According to HSE06, Sc2CoIn8 in P4/mmm has a ΔEf of -0.24 eV per atom.
According to PBEsol, Heusler MnCo2Si in Fm-3m has a ΔEf of -0.49 eV per atom. In experiments on MnCo2Si (Fm-3m), the formation enthalpy is -169.6 kJ/mol (powder, 298 K, high-temperature direct synthesis calorimetry).
According to r2SCAN, In6O in R-3m has a ΔEf of -0.24 eV per atom.
According to HSE06, Lu2Se3 in R-3 (remark: doubtful: it includes the strain energy of another functional's geometry) has a ΔEf of -2.06 eV per atom.
At the revTPSS level, La2TiN2Se2 in I4/mmm (remark: doubtful: it includes the strain energy of another functional's geometry) shows a ΔEf of -1.86 eV per atom.
According to LDA, Cu2CrS4 in I-42m (remark: doubtful: it includes the strain energy of another functional's geometry) has a ΔEf of -0.47 eV per atom.
According to rev-vdW-DF2, MgBeSnPbAs4 in C2 (remark: doubtful: it includes the strain energy of another functional's geometry) has a ΔEf of -0.13 eV per atom.
At the r2SCAN level, Rh4NiPtAl6 in P4/mmm (remark: doubtful: it includes the strain energy of another functional's geometry) shows a ΔEf of -1.05 eV per atom.
According to PBEsol, Cd3Zn3Se5Te in P3m1 has a ΔEf of -0.55 eV per atom.
At the PBEsol level, SrCa2Te3 in C2/m (C2/m order) shows a ΔEf of -1.67 eV per atom.
At the PBEsol level, Co7Ni5 in Pmm2 shows a ΔEf of 0.00 eV per atom.
At the r2SCAN level, Zn4HgSeTe4 in I4mm shows a ΔEf of -0.26 eV per atom.
According to mBEEF, FrAgCu2S2 in C2/c (C2/c order) (remark: doubtful: it includes the strain energy of another functional's geometry) has a ΔEf of -0.62 eV per atom.
According to LAK, CdSnGeO5 in C2/c (remark: doubtful: it includes the strain energy of another functional's geometry) has a ΔEf of -1.87 eV per atom.
According to r2SCAN, Nb2WReS8 in Amm2 (remark: doubtful: it includes the strain energy of another functional's geometry) has a ΔEf of -1.01 eV per atom.
According to HSE06, CuAlTe2 in R3m (remark: doubtful: it includes the strain energy of another functional's geometry) has a ΔEf of -0.43 eV per atom.